Simulation summary

formula, symmetry, system, functional, remark, result, observed
Pd5Cu, P4/mmm, -, MACE-MPA-0 (machine-learned potential), -, formation energy per atom -0.05 eV per atom, -
Zn3Ge, P63/mmc, -, AM05, -, density of states within about 0.2 eV of the Fermi energy 0.310 states/eV per atom, -
Ta3Ni4, I4/mmm, -, DFT-PBEsol, -, formation energy per atom -0.29 eV per atom, -
AlBN2, P3m1, -, GW (G0W0 from PBE), -, calculated band gap Eg 5.57 eV, -
Sc2MnPt9, P4/mmm, -, r²SCAN+rVV10, -, magnetic moment 0.40 μB/atom, -
SeS2, P-3m1, -, sX-LDA, -, "calculated direct gap Eg,dir 0.908 eV", -
Ta3TiMn8Ga4, Pm-3m, on the lattice of Ta3TiMn8Al4, DFT-r2SCAN, doubtful, calculated band gap Eg 0.00 eV, -
Au6In2SnSb, P-6m2, -, DFT-r2SCAN, -, ρ_calc 12.46 g cm⁻³; avg. NN distance rNN 2.742 Å; unit-cell edge length a 4.743 Å; lattice parameter c 11.30 Å; average distance from the Au site to its 11 nearest neighbors 3.014 Å, -
C6H8S4, P1, at 4 GPa, r²SCAN+D3(BJ), -, average electron effective mass 2.71 m0, -
CaSnZn2O4, P2/m, -, MACE-MPA-0 (machine-learned potential), -, frequency of the lowest Γ-point optical mode (negative values denote imaginary frequencies) -89.01 cm⁻¹, -
MnFe2Al4, R-3m, at a pressure of 5 GPa, DFT-PBEsol, doubtful, V/N 12.7 Å³/atom, -
2H-VTe2, P6_3/mmc, -, r²SCAN+D3(BJ), -, V/N 25.9 Å³/atom, VTe2 (C2/m): volume 24.47 Å³/atom (diffraction)